First-principles data

| Formula | Symmetry | System | Functional | Remark | Result | expt. |
|---|---|---|---|---|---|---|
| PdPtTeSe3 | Pc, #7 | neutral Va_Se (site 1 of 3), 24-atom host supercell, chemical potentials taken from the elemental phases | HSE06 | doubtful: it includes the strain energy of another functional's geometry | defect formation energy 2.56 eV | - |
| ordered In0.2Al0.8Sb | I-4m2, #119 | - | WC | doubtful: it includes the strain energy of another functional's geometry | E_form -0.12 eV atom⁻¹ | - |
| cubic magnesium peroxide(110) surface | - | film 6.8 angstroms in thickness | PBEsol | - | ionization potential (IP) 5.18 eV | - |
| Co3RuNb2 | P6_3/mmc, #194 | - | PBEsol | - | calculated E_gap 0.00 eV | - |
| CuAgSbS4 | Imma, #74 | neutral Va_Ag, calculated in a cell of 28 atoms | PBEsol | - | DOS within ~0.4 eV of EF 0.404 states/eV per atom | - |
| GaPtCoTi(100) surface | I-4m2, #119 | film 3.9 angstroms in thickness | SCAN+rVV10 | doubtful: it includes the strain energy of another functional's geometry | surface formation energy 2.51 J m-2 | - |
| Co2V2O7 | C2/m | (010) surface, 8.5 Å film | r2SCAN | doubtful: the cell isn't fully relaxed | ionization potential (IP) 6.00 eV | - |
| Ta2ScLuO8 | C2, #5 | neutral Lu_i, 24-atom host supercell, chemical potentials taken from the elemental phases | PBEsol | - | defect formation energy 2.99 eV | - |
| orthorhombic copper germanium selenide | - | Co_Cu, dopant: Co, 10% | HSE06 | - | net spin magnetization integrated over the cell 2.527 μB; highest spin magnetic moment among all atomic sites 2.471 μB | - |
| ZnMoTa2 | P4/mmm, #123 | Ga_Zn, substituted fraction x = 1/8 | r2SCAN+D3(BJ)-ATM+SOC | - | DOS within ~0.4 eV of EF 0.443 states/eV per atom | - |
| La2Pt2SiGe3 | Amm2 | - | PBEsol | - | E_form -0.98 eV atom⁻¹ | - |
| ZnTe (zinc telluride) | P6_3mc, #186 | - | bond-order (force field) | - | cell volume per atom 27.4 Å^3/atom | ZnTe (F-43m): volume 28.22 Å³/atom (diffraction) |
| BiPd4Pt | C2/m, #12 | - | rev-vdW-DF2 | doubtful: it includes the strain energy of another functional's geometry | E_form -0.06 eV atom⁻¹ | - |
| r-Al2Ti | - | Ni_Ti, substituted fraction x = 1/8 | HSEsol | - | DOS within ~0.4 eV of EF 0.315 states/eV per atom | - |
| Na2KAsS4 | I-42m, #121 | neutral Va_As, calculated in a cell of 32 atoms | DD-PBE0 | - | calculated largest spacing between adjacent energy levels near the Fermi level 1.424 eV; calculated highest occupied to lowest unoccupied eigenvalue gap 0.000 eV; net spin magnetization integrated over the cell 1 μB; highest spin magnetic moment among all atomic sites 0.147 μB | - |
| WVGeSi3 | Amm2, #38 | Hf_W, substituted fraction x = 1/6 | HSE06 | - | ΔE_sub 0.50 eV | - |